First-principles data

When beta-MgMoO4 [C2/m] is calculated with SCAN, the lattice constant a is 10.255 Å, the unit-cell parameter b is 9.239 Å, the unit-cell edge length c is 7.016 Å and the angle between the a and c axes is 107.21 degrees.
When hexagonal Ba4Ge3S9Cl2 [P63, no. 173] is calculated with r²SCAN0, the ΔEf is -1.68 eV per atom.
Measurements on BaHo2CuO5 (Pnma) find a = 12.182, b = 5.663, c = 7.134 Å (diffraction, on the paper's own axes). When BaHo2CuO5 [Pnma] is calculated with PBE, the lattice constant a is 12.188 Å, the unit-cell parameter b is 5.676 Å and the unit-cell edge length c is 7.204 Å.
When monoclinic barium neodymium titanium oxide BaNd2Ti3O10 [P21/m, no. 11] is calculated with HSE06+D3 (remark: it relaxed far from the starting structure), the electronic part of the relative permittivity (εel) is 4.53.
We ran PBEsol on rhombohedral Ni3TeO6 [R3, no. 146] and found that its longitudinal sound speed is 6.65 km s⁻¹, its transverse acoustic velocity is 3.40 km s⁻¹ and its Debye temperature θD is 522 K.
We ran HSEsol on monoclinic europium tungsten oxide Eu2W3O12 [C2/c, no. 15] and found that its static εr is 10.9.
In experiments on La2MgTiO6 (P21/c), the static permittivity is 29 (ceramic, microwave frequency). We ran PBEsol on La2MgTiO6 [P21/c] and found that its static εr is 32.5.
When Gd-211 (BaGd2CuO5) is calculated with r²SCAN0, the local spin moment on Gd is 6.91 μB and the local spin moment on Cu is 0.75 μB.
We ran r²SCAN0 on ferberite (FeWO4) [P2/c, no. 13] (cell and ions relaxed in r2SCAN+U) and found that its calculated minimum direct energy gap is 3.21 eV.
We ran r²SCANh on O'3-NaNiO2 and found that its polycrystalline shear modulus G is 86.2 GPa, its orientation-averaged Young's modulus is 213 GPa, its ν (polycrystalline) is 0.236, its second-order elastic constant C11 is 229 GPa, its second-order elastic constant C12 is 77.9 GPa and its second-order elastic constant C13 is 61.8 GPa.
When CsYHgSe3 (Cmcm) is measured, the band gap is 2.54 eV (orthorhombic, single crystal, (001) face, measured on (001) crystal face). We ran DD-r²SCANH with spin-orbit coupling on orthorhombic cesium yttrium mercury selenide CsYHgSe3 [Cmcm, no. 63] (geometry: r2SCAN-rVV10) and found that its calculated band gap Eg is 2.75 eV.
We ran revPBE+D3 on permingeatite (Cu3SbSe4) and found that its K0 is 70 GPa.